Calculated properties

At the DFT (PBEsol) level, monoclinic titanium orthosilicate (TiSiO4) [P2, monoclinic] (-1% biaxial strain in the (001) plane) shows a V/N of 15.6 Å³ per atom.
According to DFT (PBEsol), monoclinic Pb7S6Se [C2/m, monoclinic] (+2% uniaxial strain along [001]) has a V/N of 26.2 Å³ per atom.
According to rigid-ion Morse (force field), rhombohedral Mg2TiSiO6 [R3, rhombohedral] (-1.6% biaxial strain in the (10-10) plane) has a V/N of 9.7 Å³ per atom.
At the DFT-LDA level, trigonal Cu2ZrP2 [P-3m1, trigonal] (+1.6% biaxial strain in the (0001) plane) shows a V/N of 15.1 Å³ per atom.
At the rev-vdW-DF2 level, Sn2BiSb3Te8 [Cm] (+0.75% biaxial strain in the (100) plane) shows a V/N of 33.2 Å³ per atom.
At the r2SCAN meta-GGA level, orthorhombic In3Al3AsSb5 [Pmm2, orthorhombic] (+2% biaxial strain in the (001) plane) shows a V/N of 31.6 Å³ per atom.
At the PBE+D3(BJ) level, SbVSe4 [P-6m2] (+1% biaxial strain in the (0001) plane) shows a V/N of 22.5 Å³ per atom.
At the DFT (PBEsol) level, tetragonal PbSn4Se5 [I4/mmm, tetragonal] (-1.2% biaxial strain in the (001) plane) shows a V/N of 26.1 Å³ per atom.
According to PET-OMat-S (machine-learned potential), orthorhombic HfTa2NbC4 [Cmmm, orthorhombic] (+1.5% uniaxial strain along [100]) has a V/N of 11.6 Å³ per atom.
According to SevenNet-l3i5 (machine-learned potential), Cd2SeTe [P3m1] (+2.25% biaxial strain in the (0001) plane) has a V/N of 34.1 Å³ per atom.
According to DFT (PBE), trigonal Zr3Mo3C2N4 [P3m1, trigonal] has a V/N of 11.6 Å³ per atom.
At the DFT-LDA level, trigonal PbZrN2 [P3m1, trigonal] (at 4.5 GPa) shows a V/N of 17.6 Å³ per atom.
According to DFT (PBEsol), Cs2AgInI6 double perovskite has a V/N of 40.1 Å³ per atom.
According to SevenNet-0+D3(BJ) (machine-learned potential), antiperovskite Ca3SnO [Pm-3m] has a V/N of 21.8 Å³ per atom. When it is measured, the volume is 22.59 Å³/atom (diffraction).
According to PET-OMat-S (machine-learned potential), monoclinic FeCo5 [P2/m, monoclinic] has a V/N of 11.0 Å³ per atom.
At the rev-vdW-DF2 level, tetragonal mercurous fluoride (HgF) [I4/mmm, tetragonal] shows a V/N of 18.8 Å³ per atom. Measurements on it find a volume of 18.25 Å³/atom (diffraction).
At the PET-OMat-S (machine-learned potential) level, CrFeNi2P2 [P-62m] (-3% biaxial strain in the (0001) plane) shows a V/N of 10.9 Å³ per atom.
At the DFT (PBEsol) level, monoclinic ordered Hf0.25Ti0.75O2 [Cm, monoclinic] shows a V/N of 12.5 Å³ per atom.
According to PBE+D3(BJ), trigonal ordered MoS0.5Se1.5 [P3m1, trigonal] (-1.5% biaxial strain in the (0001) plane) has a V/N of 18.6 Å³ per atom.
At the DFT (PBEsol) level, Zn5S4Se [R3m] (+1% uniaxial strain along [0001]) shows a V/N of 20.0 Å³ per atom.
According to DFT (PBEsol), monoclinic InBAsSb [Pm, monoclinic] has a V/N of 22.6 Å³ per atom.
At the DFT (PBE) level, rock-salt ZrN [Fm-3m] shows a V/N of 12.2 Å³ per atom. Experimentally, it has a volume of 11.99 Å³/atom (diffraction).
At the DFT (PBEsol) level, orthorhombic ordered Mg0.25Hg0.5Zn0.25Se [Pmm2, orthorhombic] shows a V/N of 26.5 Å³ per atom.
According to DFT (PBEsol), monoclinic ordered Ta1.5Nb0.5O5 [Pm, monoclinic] (at 15 GPa) has a V/N of 13.0 Å³ per atom.